K2NiF4-type Ca2SiO4, substitutional bismuth on the calcium site (BiCa), 1 out of 18 / r2SCAN0 (remark: doubtful: the cell isn't fully relaxed) / computed widest gap near the Fermi level: 4.891 eV / computed gap between filled and empty levels: 0.000 eV / net spin moment of the cell: 1 μB / largest spin moment on one atom: 0.175 μB
CuHg2GaSe4 (I-4), substitutional nickel on the gallium site (NiGa), 1 out of 5 / HSEsol / computed widest gap near the Fermi level: 0.378 eV / computed gap between filled and empty levels: 0.378 eV / net spin moment of the cell: 3 μB / largest spin moment on one atom: 1.459 μB
c-BN, substitutional antimony on the boron site (SbB), 1 out of 27 / HSE / computed widest gap near the Fermi level: 4.607 eV [experiment: undoped BN (zincblende, F-43m): band gap 6.4 eV (300 K, indirect)]
Ca2Ga2O5 (Ima2) / DD-r2SCANH / computed widest gap near the Fermi level: 5.370 eV / computed gap between filled and empty levels: 5.370 eV
AgC2N2H4S (P-1) / HISS / computed widest gap near the Fermi level: 4.880 eV / computed gap between filled and empty levels: 4.880 eV
La3Cu3Sb4 (I-43d) / rev-vdW-DF2 / computed widest gap near the Fermi level: 0.266 eV / computed gap between filled and empty levels: 0.266 eV
CdZnIn4O8 (R3m), neutral In vacancy (6-fold site), 28-atom cell / HSE (remark: doubtful) / computed widest gap near the Fermi level: 0.298 eV
ThOI2 (R3m), substitutional lanthanum on the thorium site (LaTh), 1 out of 7 / HSE06+D3(BJ) (remark: doubtful: the k-mesh, or the interpolation on it, may be too coarse) / computed widest gap near the Fermi level: 2.369 eV
Tl3NbS4 (I-43m), substitutional mercury on the thallium site (HgTl), 16.7% Hg-doped / r2SCAN+SOC / computed widest gap near the Fermi level: 0.952 eV / computed gap between filled and empty levels: 0.000 eV [experiment: undoped Tl3NbS4 (I-43m): optical gap 2.5 eV (optical transmittance edge)]
LiCdPSe4 (I-4), neutral cadmium on the lithium site (CdLi), supercell size: 35 atoms / r2SCAN+rVV10 / computed widest gap near the Fermi level: 1.963 eV / computed gap between filled and empty levels: 0.000 eV
GaAl2BP4 (Amm2), substitutional zinc on the aluminum site (ZnAl), 1 out of 8 / HSE / computed widest gap near the Fermi level: 1.472 eV / computed gap between filled and empty levels: 0.000 eV
SnGeTe2 (Fdd2), neutral Sn-on-Ge antisite, 32-atom cell / HSE / computed widest gap near the Fermi level: 0.533 eV / computed gap between filled and empty levels: 0.533 eV
Pb3Sn2S5 (Immm), neutral vacant lead site (VPb) (site 2 of 2), supercell size: 30 atoms / LDA / computed widest gap near the Fermi level: 0.214 eV / computed gap between filled and empty levels: 0.214 eV
Na2CaSnBr6 (R3), neutral vacant sodium site (VNa) (site 1 of 2), supercell size: 30 atoms / revPBE0 / computed widest gap near the Fermi level: 3.339 eV / computed gap between filled and empty levels: 1.504 eV / net spin moment of the cell: 1 μB / largest spin moment on one atom: 0.300 μB
Mg2GeO4 (Imma) / GW (G0W0 from r2SCAN) / computed widest gap near the Fermi level: 5.662 eV / computed gap between filled and empty levels: 5.662 eV [experiment: Mg2GeO4 (spinel, Fd-3m): optical gap 5.1 eV (film, spectroscopic ellipsometry)]
kesterite Cu2ZnSnSe4 (I-4), Cd substituting for Cu (site 1 of 2), 10% Cd / HSE / computed widest gap near the Fermi level: 0.598 eV / computed gap between filled and empty levels: 0.000 eV [experiment: undoped Cu2ZnSnSe4 (kesterite, I-4): band gap 1.0 eV (approximate value)]
SrCaNI (P63mc), substitutional tellurium on the iodine site (TeI), 1 out of 8 / r2SCANh (remark: doubtful: a missing or small moment may come from starting with too little spin, or none) / computed widest gap near the Fermi level: 2.769 eV / net spin moment of the cell: 0.000 μB / largest spin moment on one atom: 0.000 μB
tetragonal BaTiO3, substitutional strontium on the barium site (SrBa), 1 out of 8 / mBEEF / computed widest gap near the Fermi level: 2.315 eV / computed gap between filled and empty levels: 2.315 eV [experiment: undoped BaTiO3 (P4mm): band gap 3.2 eV]
CaCO3 (P-1), neutral carbon interstitial (C_i), supercell size: 30 atoms / LDA / computed widest gap near the Fermi level: 1.777 eV / computed gap between filled and empty levels: 1.777 eV
YSeO3F (P21/m) / GGA-PBEsol / computed widest gap near the Fermi level: 3.832 eV / computed gap between filled and empty levels: 3.832 eV
hexagonal LaH3O3, neutral vacant lanthanum site (VLa), supercell size: 28 atoms / r2SCANh / computed widest gap near the Fermi level: 4.823 eV / computed gap between filled and empty levels: 0.000 eV / net spin moment of the cell: 3 μB / largest spin moment on one atom: 0.386 μB
ordered SnSi1.5Ge1.5C (C2), substitutional gallium on the tin site (GaSn), 1 out of 6 / HSE (remark: doubtful: the k-mesh, or the interpolation on it, may be too coarse) / computed widest gap near the Fermi level: 0.461 eV
beta-GaS (P63/mmc), Ru substituting for S, 1 in 16 / rVV10 (remark: doubtful: the run may have ended in a false, metastable or unconverged electronic or spin state) / computed widest gap near the Fermi level: 0.302 eV / computed gap between filled and empty levels: 0.000 eV [experiment: undoped GaS (beta, hexagonal layered, P63/mmc): band gap 2.62 eV (single crystal, 10 K, optical transmission)]
K3H2F (Immm) / PBEsol+D3(BJ) / computed widest gap near the Fermi level: 3.600 eV / computed gap between filled and empty levels: 3.600 eV